| compound | space group | method | result | experiment |
|---|---|---|---|---|
| Cs6HgBi2 | Fm-3m | PBE | ΔEf -0.08 eV per atom | - |
| zirconium(IV) oxide | Pnma, #62 | HSE06 | computed Eg^dir 5.77 eV | ZrO2 (monoclinic, P21/c): smallest direct gap = 5.3 eV (electron energy loss spectroscopy) |